How well do first-principles methods describe 1T-PtS2?

Thermal expansion at 300 K: calculated: r2SCAN+rVV10 11 10⁻⁶/K | lab: 2.3 10⁻⁶/K (Cd(OH)2 type, powder, along a, 293 to 835 K, high-temperature X-ray diffraction)
Cohesive energy: calculated: r2SCAN+rVV10 4.54 eV/atom; the RPA on formation and cohesion (on r2SCAN's orbitals) 4.05 eV/atom; AFQMC, on the r2SCAN+rVV10 structure 4.38 eV/atom; RPA, on the r2SCAN+rVV10 structure 4.05 eV/atom; diffusion Monte Carlo, on the r2SCAN+rVV10 structure 4.1 eV/atom; DFT-r2SCAN 4.31 eV/atom | lab: 4.25 eV per atom (heats of formation)
Lattice constant c: calculated: r2SCAN+D3(BJ) 5.088 Å; DFT (LDA) 4.523 Å; HSEsol 5.551 Å; HSE06+D3 5.12 Å; vdW-DF2 5.478 Å; DFT-r2SCAN 5.61 Å; rev-vdW-DF2 4.882 Å; revPBE+D3 4.447 Å; DFT-PBEsol 4.768 Å; r2SCANh 5.73 Å; BEEF-vdW 5.862 Å; vdW-DF3-opt2 4.848 Å; optB86b-vdW 4.929 Å; MS2 5.921 Å | lab: 5.039 Å (Cd(OH)2 type, 293 K, X-ray powder diffraction); 5.03 Å (CdI2 type (C6)); 5.019 Å (CdI2 type); 5.02 Å (CdI2 type (C6))
Band gap: calculated: GLLB-SC, on the r2SCAN+rVV10 structure 0.90 eV; GW (G0W0 from PBE) 1.21 eV; GW (G0W0 from r2SCAN) 1.18 eV; HSEsol 1.14 eV; DSH 1.20 eV; DFT-PBEsol 0.18 eV; DFT-PBE 0.25 eV; QSGW 1.21 eV; DFT-r2SCAN 0.82 eV; GW (G0W0 from HSE06) 1.47 eV; r2SCAN+D3(BJ)-ATM 0.88 eV; DFT-HSE06 1.23 eV; DFT (LDA) 0.46 eV; GW (G0W0 from LDA) 0.79 eV | lab: 0.95 eV (layer-type structure); 0.7 eV (powder, quoted from Hulliger)
Lattice constant a: calculated: OFR2 3.55 Å; DFT-PBEsol 3.57 Å; HSEsol 3.511 Å; vdW-DF2 3.677 Å; optB86b-vdW 3.584 Å; PBE+D3 3.583 Å; r2SCAN+rVV10 3.552 Å; BEEF-vdW 3.584 Å; r2SCAN+D4 3.551 Å; DFT-r2SCAN 3.548 Å; DFT (LDA) 3.563 Å; revPBE+D3 3.573 Å; vdW-DF-cx 3.578 Å; rVV10 3.625 Å | lab: 3.544 Å (CdI2 type); 3.537 Å (CdI2 type)
Formation energy: calculated: MS2 -0.354 eV/atom; DFT-PBEsol -0.427 eV/atom; MACE-MPA-0 (a learned potential that was trained on PBE), at its own relaxed structure and not DFT's -0.35 eV/atom; PET-OMATPES (a learned potential that was trained on r2SCAN), at its own relaxed structure and not DFT's -0.441 eV/atom; r2SCAN+rVV10, corrected for spin-orbit coupling -0.447 eV/atom; optB86b-vdW -0.408 eV/atom; SCAN -0.533 eV/atom; DFT (LDA) -0.475 eV/atom; BEEF-vdW -0.321 eV/atom; r2SCAN+rVV10 -0.444 eV/atom; vdW-DF3-opt2 -0.422 eV/atom; DFT-r2SCAN -0.45 eV/atom; RPA@r2SCAN -0.46 eV/atom; the RPA on formation and cohesion (on r2SCAN's orbitals) -0.36 eV/atom | lab: -26.64 kcal/mol, or -0.3851 eV/atom (formation enthalpy, 298 K); -110.4 kJ/mol, or -0.3814 eV/atom (formation enthalpy, 298 K); -108.8 kJ/mol, or -0.3759 eV/atom (formation enthalpy); -26.4 kcal/mol, or -0.382 eV/atom (formation enthalpy, 298 K)